[r2SCAN+D3(BJ)] SnMoSi (P3_212): calculated minimum direct band gap = 0.513 eV
[r2SCAN+rVV10] W3TaS2Se6 (Pm): electronic DOS in a window of about ±0.4 eV centered on the Fermi energy = 0.235 states/eV per atom
[HSE06@PBE] ZrAl2CaO6 (R32), pressurized to 4.5 GPa: calculated energy gap = 5.7 eV
[LDA] InCuGeS4 (I-4), ε_biax = -1.2% in the (001) plane: V/N = 21 Å^3/atom
[GW (G0W0 from PBE)] SnC3O8 (C2): calculated minimum direct band gap = 5.265 eV
[r2SCAN] Hf3C2N (C2/m), +0.75% biaxial strain in the (010) plane: calculated energy gap = 0.0 eV
[SevenNet-0 (machine-learned potential)] PbSi7C8 (P3m1): lowest zone-centre optic mode frequency (negative when imaginary) = 57.63 cm^-1
[PET-OMat-S (machine-learned potential)] SrMnAsBi (I4/mmm) (remark: without LO-TO splitting): highest-frequency Γ mode without LO–TO splitting = 195 cm^-1
[PBEsol] Zr2PbBaO6 (P4/mmm), +3% strain along the [110] axis, no transverse cell relaxation: calculated minimum direct band gap = 3.323 eV
[SevenNet-l3i5 (machine-learned potential)] Ti2ZrPb3O9 (P4mm), +3% strain along the [110] axis, no transverse cell relaxation: strain-induced change in total energy = 7.715 meV per atom, uniaxial stress (tension positive) = 5.552 GPa
[HSE06@PBE] ZnO (zinc monoxide), sheet, isotropic in-plane strain of +0.75%: E_vac − E_VBM = 5.6 eV
[PBEsol] WRuCN (P-6m2): V/N = 10 Å^3/atom
[LDA] Ti2N2ClBr (Pmm2): V/N = 16 Å^3/atom
[PET-OMat-S (machine-learned potential)] TiAl (titanium monoaluminide) (P-6m2), ε_biax = +1% in the (0001) plane (remark: without LO-TO splitting): highest-frequency Γ mode without LO–TO splitting = 341 cm^-1
[LDA] HgSbNI2 (Amm2): calculated minimum direct band gap = 1.406 eV
[PBE] Ta3Sn (Pm-3n): formation energy per atom = 0.0 eV/atom
[MACE-MPA-0+D3(BJ) (machine-learned potential)] Cu2ZnSnS4 (copper zinc tin sulphide) (I-42m), uniaxial strain ε = -0.8% along [001]: V/N = 20 Å^3/atom; vs expt.: unstrained Cu2ZnSnS4 (I-4): volume 20.02 Å³/atom (293 K, diffraction)
[LAK] Pb3CGe2 (P3m1): calculated energy gap = 0.0 eV
[EAM (force field)] Fe4Co3Ni (P4/mmm): lowest zone-centre optic mode frequency (negative when imaginary) = 78.06 cm^-1
[PBE] TaHfC2 (P4/mmm), pressurized to 10 GPa: lowest zone-centre optic mode frequency (negative when imaginary) = 165.6 cm^-1
[PBE] Si3GeSn2 (Imm2), ε_biax = +2% in the (001) plane (remark: doubtful): electronic DOS in a window of about ±0.2 eV centered on the Fermi energy = 0.083 states/eV per atom
[PBE] MnFe3B2 (Fmm2): magnetic moment = 1.1 Bohr magnetons per atom
[r2SCAN] Al4Mo3Ti3 (Amm2), applied [001]–[100] shear of +3.38%: calculated energy gap = 0.0 eV
[PBE] Li2InCl5 (I4/m) (remark: doubtful): hole eff. mass (directional harmonic avg.) = 3.775 m0
[PBE] V3HfO8 (Immm): V/N = 11 Å^3/atom
[rVV10] WMo2NbSe8 (Pmm2): calculated energy gap = 0.0 eV
[r2SCAN] Ga8Cd3 (Immm): calculated energy gap = 0.0 eV
[PBEsol] HgAu3MnBe3 (R3), (0001) biaxial strain, ε∥ = +3%, ε⊥ = 0: average nearest-neighbour interatomic distance = 2.468 Å, shortest Be–X distance (X in the first shell) = 2.388 Å, longest Be–neighbour distance in the first coordination sphere = 2.884 Å
[PBEsol] Ca2H3NO6 (P-62m) (remark: without LO-TO splitting): highest-frequency Γ mode without LO–TO splitting = 3706 cm^-1
[LDA] Si6GeSn5 (Cm), applied [010]–[001] shear of +2.25%: strain-induced change in total energy = 1.047 meV per atom, shear stress τ = 0.561 GPa
[PBEsol] Y2La2Si3 (P-6m2): V/N = 30 Å^3/atom
[PBE+D3(BJ)] Hf2SSe2Te, sheet (remark: doubtful): workfunction = 4.8 eV